First-principles data

PAsO4 (Pnma) by r2SCAN+rVV10 => volume 12.4 Å3/atom [measured: volume = 12.71 Å³/atom (diffraction)]
InTe (indium monotelluride) (Fm-3m), at 3 GPa by PBE+D3 => volume 28.3 Å3/atom [measured: InTe (Fm-3m) at ambient pressure: volume = 29.22 Å³/atom (diffraction)]
GdGa3O6 (Cm) by GGA-PBE => volume 12.6 Å3/atom
Sc2O3 (scandium oxide) (C2/m), at 4 GPa by rigid-ion Morse (force field) => volume 11.9 Å3/atom [measured: Sc2O3 (Ia-3) at ambient pressure: volume = 11.80 Å³/atom (diffraction)]
Pb2CoMgO4 (P4/mmm) by GGA-PBEsol => volume 14.2 Å3/atom
Nb3W4Mo (Cmm2), -1% biaxial strain in the (001) plane by PET-OMat-S (machine-learned potential) => volume 16.7 Å3/atom
KAgN2O4 (Cm) by GGA-PBE => volume 19.1 Å3/atom
Zr4N4SO (Cm) by SevenNet-0+D3(BJ) (machine-learned potential) => volume 16.1 Å3/atom
EuAg5 (P6/mmm), +0.5% biaxial strain in the (0001) plane by PET-OMat-S (machine-learned potential) => volume 22.0 Å3/atom [measured: unstrained EuAg5 (P6/mmm): volume = 21.17 Å³/atom (diffraction)]
HfTiC (R3m), -0.5% biaxial strain in the (0001) plane by GGA-PBE => volume 14.7 Å3/atom
NbOs2Al (Fm-3m) by LDA => volume 14.6 Å3/atom
CsBa2PCl2 (P-6m2) by GGA-PBE => volume 38.1 Å3/atom
TiSe (titanium monoselenide) (P6_3/mmc), +1.2% biaxial strain in the (0001) plane by GGA-PBEsol => volume 16.7 Å3/atom [measured: unstrained TiSe (P63/mmc): volume = 17.06 Å³/atom (diffraction)]
ordered Cd0.75Zn0.25Te (Cm), +1.5% biaxial strain in the (001) plane by LDA => volume 32.5 Å3/atom
BaHg2Si2Se7 (Pc), +3% biaxial strain in the (001) plane by PET-MAD-S 1.6 (machine-learned potential) => volume 31.6 Å3/atom
hcp ruthenium (P6_3/mmc) by GGA-PBEsol => volume 13.3 Å3/atom [measured: volume = 13.55 Å³/atom (diffraction)]